crystal & symmetry & case & theory & remark & result & expt. \\
\hline
Zn7Cu3 & C2, monoclinic & - & revPBE & - & density of states within about 0.2 eV of the Fermi level 0.248 states/eV per atom & - \\
FeMoPBi & Pm & - & GGA-PBE & - & formation energy 0.04 eV per atom & - \\
GaAlB2N4 & Pm, monoclinic & - & PET-OMat-S (machine-learned potential) & - & volume 8.6 Å³ per atom & - \\
RbNiCl3 (rubidium nickel chloride) & P63/mmc, hexagonal & +1% uniaxial strain along [0001] & GGA-PBEsol & - & largest spin moment on one atom 1.425 μB & unstrained RbNiCl3 (P63/mmc): ordered moment = 1.6 μB (for Ni, extrapolated to 0 K) \\
Li2Be2AsSb & P-6m2 & - & PET-MAD-S 1.6 (machine-learned potential) & - & shear modulus (Hill average) 29.00 GPa; Young's modulus (Hill average) 72.29 GPa; elastic constant C11 155.7 GPa; elastic constant C12 53.14 GPa; elastic constant C13 9.66 GPa; elastic constant C33 51.29 GPa & - \\
ZrRuSi & P-62m, hexagonal & +4.5% shear strain between [1-100] and [11-20] & GGA-PBEsol & - & mean distance to the nearest neighbour 2.550 Å; shortest distance from Zr to its first shell of neighbours 2.696 Å; longest distance from Zr to its first shell of neighbours 3.076 Å & - \\
Pb2ZrTiO6 (PZT 50/50) & Cm, monoclinic & - & GGA-PBEsol & - & bulk modulus 117 GPa & PbZr0.5Ti0.5O3 (alloy): bulk modulus = 76 GPa (ceramic, sample possibly porous) \\
GeBi2In2Te7 & P-3m1, trigonal & - & rev-vdW-DF2 & - & formation energy -0.21 eV per atom & - \\
ZrGeSi2O8 & C2, monoclinic & -4.5% biaxial strain in the (100) plane & GLLB-SC & - & computed band gap 7.78 eV & - \\
Ti4C3N & R-3m, rhombohedral & +0.75% biaxial strain in the (0001) plane & AM05 & - & density of states within about 0.2 eV of the Fermi level 0.200 states/eV per atom; energy relative to the unstrained cell 1.980 meV/atom; mean in-plane stress, positive in tension 4.486 GPa & - \\
hexagonal yttrium oxide & P-3m1, trigonal & - & SevenNet-l3i5+D3(BJ) (machine-learned potential) & - & volume 13.6 Å³ per atom & Y2O3 (Ia-3): volume = 14.87 Å³/atom (diffraction) \\
Fe2Pt3Ni3 & Pmmm, orthorhombic & - & MACE-MPA-0 (machine-learned potential) & - & bulk modulus 213 GPa & - \\
ScInAl2O6 & P-3m1, trigonal & +1% uniaxial strain along [11-20] & SevenNet-0 (machine-learned potential) & - & energy relative to the unstrained cell 0.623 meV/atom; uniaxial stress, positive in tension 1.812 GPa & - \\
NaVSe2 & R-3m, rhombohedral & - & optB86b-vdW & - & density of states at the Fermi level 1.568 states/eV per atom; mean Fermi velocity 0.983 10⁵ m/s; spin polarisation near the Fermi level 100 %; largest spin moment on one atom 1.923 μB & - \\
antiperovskite Lu3InN & - & - & GGA-PBE & - & lowest optical phonon at the zone centre (negative if imaginary) 104.8 cm⁻¹ & - \\
Pb2HfSnO6 & C2/m & - & r²SCAN & - & volume 13.7 Å³ per atom & - \\
Y2Ni12As7 & P-6 & - & r²SCAN & - & density of states within about 0.4 eV of the Fermi level 0.565 states/eV per atom & - \\
ZnCl2 (zinc chloride) & - & ultrathin sheet & GGA-PBE & - & electron affinity 3.41 eV & - \\
MgZnO2 & Cm & +1.2% uniaxial strain along [010] & TPSS & - & mean electron effective mass 0.26 electron masses & - \\
diamond (carbon) & - & - & GGA-PBE & - & bulk modulus 434 GPa & bulk modulus = 443 GPa (diamond) \\
LiSb2 & P21/m, monoclinic & on the lattice of MgSb2 & GGA-PBEsol & - & mean distance to the nearest neighbour 2.867 Å; mean distance from the Li site to its 6 nearest neighbours 3.001 Å & - \\
SnC & R3m & -1.5% biaxial strain in the (0001) plane & GGA-PBE & - & lattice constant a 3.541 Å; lattice constant c 44.30 Å; density 6.770 g/cm³; mean distance to the nearest neighbour 2.179 Å; shortest distance from C to its first shell of neighbours 2.178 Å; longest distance from C to its first shell of neighbours 2.202 Å & - \\
ordered Sn0.5Si0.5C & P3m1, trigonal & - & PET-OMat-S (machine-learned potential) & - & lowest optical phonon at the zone centre (negative if imaginary) 69.62 cm⁻¹ & - \\
ordered CdSe0.5Te0.5 & Pmc21, orthorhombic & - & GLLB-SC & - & computed smallest direct gap 1.331 eV & - \\
Ti6Co16Ge7 & Fm-3m, cubic & - & GGA-PBE & - & volume 12.5 Å³ per atom & - \\
Lu2Si2O7 & C2/m & - & r²SCAN & without LO-TO splitting & highest zone-center phonon frequency 1107 cm⁻¹ & - \\
ordered Sn0.25Si0.25Ge0.5 & P-4m2, tetragonal & - & PET-MAD-S 1.6 (machine-learned potential) & without LO-TO splitting & highest zone-center phonon frequency 367 cm⁻¹ & - \\
Th3B2C3 & P2/m & -2% uniaxial strain along [001] & GGA-PBEsol & - & density of states within about 0.2 eV of the Fermi level 0.378 states/eV per atom; energy relative to the unstrained cell 6.951 meV/atom; uniaxial stress, positive in tension -7.261 GPa & - \\
MgSc2O4 & I4/mmm, tetragonal & on the lattice of MgY2O4 & r²SCAN & - & hole mass (harmonic mean over directions) 1.188 m_e & - \\
zinkosite (zinc sulfate) & - & +1.6% uniaxial strain along [010], other dimensions held & PET-OMAD-S+D3(BJ) (machine-learned potential) & - & energy relative to the unstrained cell 0.998 meV/atom; uniaxial stress, positive in tension 1.713 GPa & - \\
Mg5ZnO6 & Cmmm, orthorhombic & at 8 GPa & PBEsol+D3(BJ) & - & hole mass (harmonic mean over directions) 0.796 m_e & - \\
oldhamite (calcium sulfide) & - & +6.75% shear strain between [110] and [001] & B3PW91 & - & computed band gap 4.07 eV & unstrained CaS (Fm-3m): band gap = 4.4 eV (indirect) \\